Computed values

* In1 Se3 Y1 in R3m, No. 160: r2SCAN+rVV10 ρ_calc 5.12 g/cm^3, decomposition energy (negative if stable) 26 meV atom⁻¹, cohesion energy 4.43 eV atom⁻¹
* Ag1 Mg1 Zn1 (130) surface in Cmcm, No. 63: r²SCAN work function φ 4.0 eV
* orthorhombic SrZrO3 in Pnma, No. 62: an estimate of Ce³⁺'s light (PBEsol ΔSCF and a learned potential's force constants) estimated Stokes shift for trivalent cerium 0.65 eV, predicted full width at half maximum of each of the two Ce³⁺ emission sub-bands at 300 K 321 meV
* Bi3 Sb1 Se6 (10-2) surface in P21/m, No. 11: r2SCAN+rVV10 IP 5.4 eV
* V2AlN in P63/mmc: r2SCAN+rVV10 ρ_calc 5.12 g/cm^3, decomposition energy (negative if stable) 26 meV atom⁻¹, cohesion energy 5.53 eV atom⁻¹, DOS at E_F 0.52 per eV per atom
* O7 Sn2 Tb2 (110) surface in Fd-3m, No. 227: r²SCAN specific surface energy 2.2 J/m2
* Cd1 O1 in Pm-3m, No. 221: HSE ρ_calc 8.87 g/cm^3, decomposition energy (negative if stable) 461 meV atom⁻¹ [lab value: Cd1 O1 (rock-salt, Fm-3m): density = 8.15 g/cm³]
* Ca2Pt2Ge in C2/c: r²SCAN net spin moment 0.0 μB/atom
* Hf14 O32 W1 Zr1 (10-2) surface in P1, No. 1: r²SCAN specific surface energy 1.6 J/m2
* Pb2 S4 Zr1 in Pbam, No. 55: r2SCAN+rVV10 E_form -1.1 eV atom⁻¹
* wurtzite GaN in P63mc: HSE06+D3 E_form -0.7 eV atom⁻¹ [lab value: formation enthalpy = -160 kJ/mol, or -0.81 eV/atom (298 K, thermochemical tables)]
* rock-salt EuTe: r2SCAN+rVV10 shear elastic modulus 27 GPa, E-modulus 65 GPa